Crystal  Symmetry  Case  observed  Theory  Remark  Calculated electronic band gap [eV]
AgLiSn2Br6  R3  -  -  DD-RSH-CAM  -  4.31
Cu2 P1  Fm-3m  -  -  HISS  -  0.00
Cl6 Cs1 Ge1 K1  F-43m  -  -  HSE06 hybrid DFT  -  3.62
sodium nickel dioxide (NaNiO2)  P2_1/c  +1.5% shear deformation between [100] and [010]  -  PBEsol+DMFT  -  0.00
Ag2 La1 Pt3  Cmmm  using the LaRh2Pt3 cell parameters  -  HSEsol  -  0.00
Cs1 Sb1 Te2  R3m  -  -  HSE03  -  0.96
Hf2 S3 Se3 Zr1  P3m1  -  -  DFT-LDA  -  0.00
VMo  Imma  -  -  optB88-vdW  -  0.00
Ba4 H1 I1 N2  R-3m  +1.5% [0001] uniaxial strain  -  DFT-LDA  -  1.11
Re1 S4 Sn1  R3m  -  -  vdW-DF3-opt1  -  0.00
Mo1 Nb1 Pt1 Ti1  F-43m  -  -  BEEF-vdW  -  0.00
Ca2PtAu  Fm-3m  -  -  HSE12s  -  0.00
Al2 Ga1 N4 Sc1  P-42m  -4.5% [001] uniaxial strain  -  r2SCAN meta-GGA  -  3.50
Ga1 In5 P6  P3m1  -  -  r2SCAN meta-GGA  -  0.84
potassium metaaluminate (KAlO2)  P6_3/mmc  -  -  HSE06 hybrid DFT  -  6.33
Cd1 Cs2 P2 Rb2  R-3m  using the Cs2K2CdP2 cell parameters  -  optB88-vdW  -  0.70
Ga1 In1 O7 Zn4  P6_3/mmc  under uniaxial strain of +3% in the [1-100] direction, other dimensions fixed  Ga1 In1 O7 Zn4 (amorphous): optical gap = 2.85 eV (298 K, nominal target composition, film Zn content differs, Tauc plot)  DFT (PBEsol)  -  0.89
In2 Sn1  C2/m  -  -  HSE06 hybrid DFT  doubtful: it relaxed to a cell whose proportions differ from the given one's by over 8%  0.00
bismuth orthoniobate (BiNbO4)  P2/c  -  BiNbO4 (Pnna): band gap = 3.08 eV (powder, diffuse reflectance)  DD-r²SCANH+SOC  -  3.40
Nb2AlC  Cm  -  Nb2AlC (P63/mmc): band gap = 0 eV (a metal, no gap)  DFT (PBEsol)  -  0.00
Hf3 In1 N1  Cmcm  -  -  HSE06 hybrid DFT  -  0.00
rhombohedral Sb  R-3m  +3% biaxial strain in the (10-10) plane, other dimensions held  unstrained Sb (amorphous): band gap = 0.1 eV  v2-sregTM  -  0.00
Cu5 Ga1  Cmmm  -  -  HSEsol  -  0.00
As1 Bi2 La1  C2/m  -  -  r2SCAN meta-GGA  -  0.00
TaAsO5  P4/nmm  -  -  r2SCAN meta-GGA  doubtful: two programs disagree under PBEsol  4.33
TiPt2S2Se4  P3m1  -  -  HISS  -  0.65
Cd1 Hg2 Te4 Zn1  Cm  -  -  SOGGA11-X  -  2.25
Al1 O6 Sr2 V1  Fm-3m  -  -  HSE06 hybrid DFT  -  2.64
Ca1 F6 Sn1  P312  P = 8 GPa  -  GW (G₀W₀@PBE)  -  9.71
Ba2 S2 Se2 Ti1  I4/mmm  using the Ba2HfS2Se2 cell parameters  -  HSE06 hybrid DFT  -  0.69
Ge1 Ru1 Sn1  F-43m  -  -  HSE06 hybrid DFT  -  0.00
Hf1 S5 Se1 Zr2  Cm  -  -  HSE06+D3  -  1.71